| Crystal | Space group | Case | Method | Result | expt. |
|---|---|---|---|---|---|
| ordered Mg0.2Cd0.2Zn0.6O | Cm, no. 8 | - | r²SCAN | lattice parameter a 10.92 angstrom; b 3.286 angstrom; lattice parameter c 8.092 angstrom | - |
| Cd2Zn3S3Se2 | Imm2 | - | HSE | lattice parameter a 4.020 angstrom; b 4.037 angstrom; lattice parameter c 28.77 angstrom; mass per unit volume 4.802 g/cc; mean NN distance 2.437 angstrom; minimum atomic pair distance r_min 2.379 angstrom | - |
| Hf4Nb2TiC7 | Imm2 | Ta substituting for Nb (site 1 of 2), 1 in 4 | r²SCAN | lattice parameter a 3.219 angstrom; b 4.552 angstrom; lattice parameter c 22.53 angstrom; ⟨d⟩ from the doped site to its 6 NNs 2.251 angstrom; relative change in volume per atom -0.103 % | - |
| Y2PdGa | Fm-3m | Hf substituting for Y, 1 in 16 | r²SCAN | lattice parameter a 7.074 angstrom; ⟨d⟩ from the doped site to its 8 NNs 2.807 angstrom; relative change in volume per atom -0.592 % | - |
| La2LuScO6 | P-6m2, no. 187 | S incorporated on the O sublattice (next to 3 Lu), 1 in 24 | HSE | lattice parameter a 3.846 angstrom; lattice parameter c 12.42 angstrom; ⟨d⟩ from the doped site to its 3 NNs 2.451 angstrom; relative change in volume per atom 2.161 % | - |
| Ag3Cu5 | P4mm, no. 99 | Pd incorporated on the Ag sublattice (site 2 of 3), 1 in 12 | r²SCAN | lattice parameter a 2.795 angstrom; lattice parameter c 13.91 angstrom; ⟨d⟩ from the doped site to its 12 NNs 2.697 angstrom; relative change in volume per atom -0.565 % | - |
| ZrGeO4 | I4_1/a, no. 88 | Ag incorporated on the Ge sublattice, 1 in 4 | HSE | lattice parameter a 4.928 angstrom; lattice parameter c 10.51 angstrom; ⟨d⟩ from the doped site to its 4 NNs 1.996 angstrom; relative change in volume per atom 2.271 % | - |
| GaAl5N4P2 | P3m1 | As substituting for P (next to 4 Al), 1 in 8 | r²SCAN | lattice parameter a 3.346 angstrom; lattice parameter c 16.56 angstrom; ⟨d⟩ from the doped site to its 4 NNs 2.306 angstrom; relative change in volume per atom 0.513 % | - |
| ordered YSc1.5Al0.5N3 | Pm, no. 6 | - | r²SCAN | lattice parameter a 5.617 angstrom; b 3.230 angstrom; lattice parameter c 7.908 angstrom | - |
| 15R-SiC | R3m | Te substituting for Si (site 4 of 5), 1 in 35 | r²SCAN | lattice parameter a 3.102 angstrom; lattice parameter c 37.79 angstrom; ⟨d⟩ from the doped site to its 4 NNs 2.152 angstrom; relative change in volume per atom 1.566 % | - |
| CaPd3Au2 | P6/mmm, no. 191 | - | r²SCAN | lattice parameter a 5.395 angstrom; lattice parameter c 4.510 angstrom | - |
| Mg2Sc6N | Fm-3m | - | r²SCAN | lattice parameter a 9.136 angstrom | - |
| Heusler FeCo2Ge | - | Ag incorporated on the Ge sublattice, 1 in 8 | r²SCAN | lattice parameter a 5.707 angstrom; ⟨d⟩ from the doped site to its 8 NNs 2.561 angstrom; relative change in volume per atom 0.203 % | - |
| K2BF6 | Cm, no. 8 | - | r²SCAN | lattice parameter a 9.853 angstrom; b 5.271 angstrom; lattice parameter c 5.048 angstrom; mass per unit volume 2.573 g/cc; mean NN distance 1.820 angstrom; conventional unit cell angle β 91.94 ° | - |
| MgScSnN3 | Cc, no. 9 | C incorporated on the N sublattice (next to 1 Mg, 2 Sc and 1 Sn), 1 in 24 | HSE | lattice parameter a 10.47 angstrom; b 6.026 angstrom; lattice parameter c 5.359 angstrom; ⟨d⟩ from the doped site to its 4 NNs 2.189 angstrom; relative change in volume per atom 0.564 % | - |
| RbAu2AsS4 | I222, no. 23 | - | HSE | lattice parameter a 6.235 angstrom; b 8.346 angstrom; lattice parameter c 8.873 angstrom; mass per unit volume 4.909 g/cc; mean NN distance 2.401 angstrom; minimum atomic pair distance r_min 2.199 angstrom | - |
| ZrNi2Sn | P6_3/mmc, no. 194 | - | r²SCAN | lattice parameter a 4.246 angstrom; lattice parameter c 8.115 angstrom; mass per unit volume 8.578 g/cc; mean NN distance 2.611 angstrom; minimum atomic pair distance r_min 2.560 angstrom | ZrNi2Sn (MnCu2Al type (Heusler), Fm-3m): density = 8.82 g/cm³ (X-ray density, X-ray powder diffraction) |
| CdGeP2 chalcopyrite | - | Pt incorporated on the Ge sublattice, 1 in 8 | r²SCAN | lattice parameter a 5.775 angstrom; lattice parameter c 10.75 angstrom; ⟨d⟩ from the doped site to its 4 NNs 2.295 angstrom; relative change in volume per atom -0.270 % | - |
| In2GeS5 | P1 | - | HSE | lattice parameter a 6.258 angstrom; b 6.447 angstrom; lattice parameter c 6.541 angstrom; mass per unit volume 3.325 g/cc; mean NN distance 2.276 angstrom; average distance from Ge to its 4 nearest neighbors 2.232 angstrom | - |
| ordered PbS0.25Se0.25Te0.5 | Pmmm, no. 47 | - | r²SCAN | lattice parameter a 4.473 angstrom; b 6.335 angstrom; lattice parameter c 8.954 angstrom; mass per unit volume 7.821 g/cc; mean NN distance 3.145 angstrom; average distance from Pb to its 6 nearest neighbors 3.166 angstrom | - |
| ordered In0.8Ga0.2P0.4As0.6 | C2, no. 5 | Hg incorporated on the In sublattice (next to 3 As and 1 P), 1 in 12 | r²SCAN | lattice parameter a 13.22 angstrom; b 5.912 angstrom; lattice parameter c 9.398 angstrom; ⟨d⟩ from the doped site to its 4 NNs 2.612 angstrom; relative change in volume per atom -0.151 % | - |
| K3LaF6 | C2/m, no. 12 | Ti incorporated on the La sublattice, 1 in 4 | GGA-PBEsol | lattice parameter a 11.36 angstrom; b 6.522 angstrom; lattice parameter c 6.447 angstrom; ⟨d⟩ from the doped site to its 6 NNs 1.984 angstrom; relative change in volume per atom -4.039 % | - |
| ordered In0.125Ga0.5Al0.375Se | P3m1, no. 156 | - | HSE06+D3 | lattice parameter a 3.780 angstrom; lattice parameter c 33.28 angstrom | - |
| Ti2TaNi2Al5 | P4/mbm, no. 127 | - | r²SCAN | lattice parameter a 8.645 angstrom; lattice parameter c 3.924 angstrom | - |
| FeCo11 | C2 | - | r²SCAN | lattice parameter a 7.402 angstrom; b 4.273 angstrom; lattice parameter c 8.483 angstrom | - |
| HfGe2Si3N8 | R-3m | - | HSE | lattice parameter a 5.706 angstrom; lattice parameter c 14.25 angstrom | - |
| Y2Te3 | Fddd, no. 70 | Sc incorporated on the Y sublattice (site 1 of 2), 1 in 16 | r²SCAN | lattice parameter a 8.753 angstrom; b 12.32 angstrom; lattice parameter c 26.07 angstrom; ⟨d⟩ from the doped site to its 6 NNs 2.975 angstrom; relative change in volume per atom -0.787 % | - |
| SrAgZn2In | Imm2, no. 44 | - | r²SCAN | lattice parameter a 4.429 angstrom; b 4.441 angstrom; lattice parameter c 11.53 angstrom; mass per unit volume 6.459 g/cc; mean NN distance 2.791 angstrom; minimum atomic pair distance r_min 2.601 angstrom | - |
| NbTi3O8 | Cm | N substituting for O (site 3 of 8), 1 in 24 | r²SCAN | lattice parameter a 10.36 angstrom; b 3.834 angstrom; lattice parameter c 7.689 angstrom; ⟨d⟩ from the doped site to its 3 NNs 1.925 angstrom; relative change in volume per atom -0.018 % | - |
| Sr5Pd2In | Fmmm | La substituting for Sr (3-fold site), 1 in 20 | r²SCAN | lattice parameter a 11.81 angstrom; b 11.86 angstrom; lattice parameter c 15.40 angstrom; ⟨d⟩ from the doped site to its 3 NNs 3.021 angstrom; relative change in volume per atom -0.305 % | - |
| Nb5AlSn2 | I4/mcm, no. 140 | - | r²SCAN | lattice parameter a 10.69 angstrom; lattice parameter c 5.173 angstrom; mass per unit volume 8.194 g/cc; mean NN distance 2.739 angstrom; minimum atomic pair distance r_min 2.586 angstrom | a = 10.638, c = 5.225 Å (tetragonal W5Si3-type, 300 K, powder XRD) |
| La2Pt4AlGe3 | P-4m2 | Y substituting for La, 1 in 8 | r²SCAN | lattice parameter a 4.339 angstrom; lattice parameter c 10.24 angstrom; ⟨d⟩ from the doped site to its 16 NNs 3.305 angstrom; relative change in volume per atom -0.707 % | - |